Calculated properties

MnVAsP in #156; DFT-PBEsol; density of states N(E) averaged over approximately EF ± 0.2 eV 0.710 states/eV per atom; Fermi-surface average of vF 2.286 10⁵ m/s; spin polarisation of the electronic states near the Fermi level -1.56 %; max. atomic spin moment ms 1.818 μB
AlN in #225, -1% equibiaxial strain in (111); DFT-PBE; energy difference ΔE with respect to the unstrained lattice 3.758 meV atom⁻¹; average in-plane stress (tensile positive) -7.298 GPa
TiO2 in #136, with the lattice vectors of SnO2; DFT-PBE; bulk modulus 61 GPa; vs expt.: unstrained TiO2 (rutile, P42/mnm): bulk modulus = 215 GPa
1T-PtSe2 in P-3m1, +2.4% biaxial strain in the (0001) plane; optB88-vdW (remark: doubtful: it relaxed to a cell whose proportions differ from the given one's by over 8%); mean atomic volume 22 Å³ per atom; vs expt.: unstrained PtSe2 (P-3m1): volume = 20.18 Å³/atom (diffraction)